DFT results

Crystal; Space group; System; Method; Remark; Result; measured
Ti2NbHfO8; P1, #1; neutral Ti_i center, 36-atom supercell; DFT (LDA); -; density of states within about 0.4 eV of the Fermi level 0.370 states/eV per atom; -
lonsdaleite-type elemental tin; -; (0001) slab, H-capped slab of thickness 11.4 Å; DFT (PBEsol); -; "distance between the film's outermost nuclei other than H 8.383 Å; shortest distance between two atoms other than H 2.803 Å"; -
WSe2; P63/mmc; neutral Se vacancy, under -4.5% of biaxial strain in the (0001) plane, 24-atom cell, Se-rich; optB88-vdW; doubtful: it includes the strain energy of another functional's geometry; defect formation energy 1.70 eV; -
MnLiAs; P4/nmm, #129; -; DFT (PBEsol); -; "density of states within about 0.4 eV of the Fermi level 0.483 states/eV per atom; spin polarisation near the Fermi level 4.47 %; largest spin moment on one atom 1.665 μB"; MnLiAs (tetragonal, antiferromagnetic, P4/nmm): ordered moment = 3.72 μB (for Mn, 1.6 K, neutron powder diffraction)
Mo2N; R-3m; (11-20) surface, 7.2 Å film; DFT (PBEsol); -; density of states within about 0.2 eV of the Fermi level 0.864 states/eV per atom; -
1T-SnSe2; P-3m1; Ge substituting for Sn, 1 in 9; PBE+D3(BJ); -; substitution energy 0.82 eV; -
CuSnO2; P4mm; -; rev-vdW-DF2; -; "lattice constant a 3.828 Å; lattice constant c 4.360 Å"; -
AuCoMn2; P4/mmm, #123; (110) slab, 8.4 Å thick; DFT (PBEsol); not the ground state; work function 4.68 eV; -
CdMgO2; P4/mmm, #123; -; DFT (PBE); -; volume 12.0 Å³/atom; -
Al3In3AsSb5; Pmm2, #25; neutral V_Sb center (site 1 of 5), 24 atoms per supercell, pure elements as reference; MACE-MPA-0 (machine-learned potential); -; defect formation energy 2.21 eV; -
In2AlAs3; I-4m2; neutral In interstitial, 30-atom cell; DFT (PBE); -; calculated gap between filled and empty levels 0.000 eV; -
Ti2HfN3; Immm, #71; (001) slab, 18.3 Å thick; DFT (PBE); -; density of states within about 0.2 eV of the Fermi level 0.396 states/eV per atom; -
Hf2ZrCN2; P-3m1; (10-10) surface, 11.3 Å film; r2SCAN+rVV10; -; work function 3.89 eV; -
CdHf; P4/nmm, #129; (110) slab, 4.3 Å thick; DFT (PBEsol); -; "mean distance to the nearest neighbour 2.964 Å; distance between the film's outermost nuclei 2.155 Å; shortest distance between two atoms 2.892 Å"; -
Ga2TeSe; P-6m2, #187; -; DFT (LDA); -; volume 26.2 Å³/atom; -
titanium monoboride; Pnma, #62; Nb_Ti center, 1/16 substitution; DFT (PBEsol); -; substitution energy 0.04 eV; -
Ta3HfC4; Pm-3m, #221; N_C center (next to 6 Ta), 1/16 substitution; DFT (r2SCAN); -; density of states within about 0.4 eV of the Fermi level 0.291 states/eV per atom; -
AlInCdO4; R3m, #160; (11-20) slab, 5.0 Å thick; DFT (PBE); -; "mean distance to the nearest neighbour 1.958 Å; distance between the film's outermost nuclei 3.932 Å; shortest distance between two atoms 1.776 Å"; -
Zn7MgS6Se2; P3m1, #156; Sb_S center (site 6 of 6), 16.7% Sb doping; DFT (r2SCAN); -; "lattice constant a 3.896 Å; lattice constant c 26.26 Å; mean distance from the doped site to its 4 nearest neighbours 2.626 Å; change in volume per atom 4.251 %"; -
BP; P63/mmc; sheet, 5 layers; DFT (PBE); -; ionization energy 5.07 eV; -
Cd3SeTe2; I-4m2, #119; (100) slab, 6.8 Å thick; AM05; -; ionization energy 5.16 eV; -
VSi3C4; P3m1, #156; N_C center (site 4 of 4), 1/16 substitution; BLYP; -; "density of states within about 0.4 eV of the Fermi level 0.281 states/eV per atom; net spin moment of the cell 0.004 μB; largest spin moment on one atom 0.001 μB"; -
Al3As2Sb; P3m1, #156; (11-20) slab, 4.1 Å thick; DFT (r2SCAN); -; "mean distance to the nearest neighbour 2.429 Å; distance between the film's outermost nuclei 2.949 Å; shortest distance between two atoms 2.385 Å"; -
hafnium zirconate; Pc, #7; neutral Zr_Hf center, 24 atoms per supercell, pure elements as reference; MACE-MPA-0 (machine-learned potential); -; defect formation energy 0.63 eV; -